DFT results

With SevenNet-0 (machine-learned potential), we obtain for Si3C (P-4m2) (ε_biax = +3.6% in the (001) plane) (remark: doubtful: it relaxed to a cell whose proportions differ from the given one's by over 8%) a lowest optical phonon at the zone centre (negative if imaginary) of 224.3 cm⁻¹. Calculations on MoNb3N4 (Pmm2) (uniaxially strained by +4.5% along [010]) with optB88-vdW yield a density of states within about 0.2 eV of the Fermi level of 0.313 states/eV per atom. Calculations on γ-copper(I) bromide (F-43m) (ε_biax = +1% in the (111) plane) with PET-MAD-S 1.6 (machine-learned potential) yield a lowest optical phonon at the zone centre (negative if imaginary) of 130.3 cm⁻¹. With SevenNet-l3i5 (machine-learned potential), we obtain for ordered PbHf0.5Ti0.5O3 (P4/mmm) a volume of 13 Å³ per atom. Calculations on CoMo2S4 (C2/m) (ε_biax = -1% in the (010) plane) with DFT (LDA) yield a density of states within about 0.2 eV of the Fermi level of 0.559 states/eV per atom. With MS2, we obtain for K2AgF4 (I4/mmm) a density of states within about 0.2 eV of the Fermi level of 0.346 states/eV per atom. Calculations on SnNiCu2 (Cmcm) (ε_biax = +0.5% in the (001) plane) with PET-OMat-S (machine-learned potential) yield a volume of 14 Å³ per atom. Experimentally, unstrained SnNiCu2 (Fm-3m) has a volume of 13.26 Å³/atom (diffraction). With PET-OMat-S (machine-learned potential), we obtain for FeMgO2 (R-3m) (uniaxially strained by +3% along [1-100]) a volume of 10 Å³ per atom.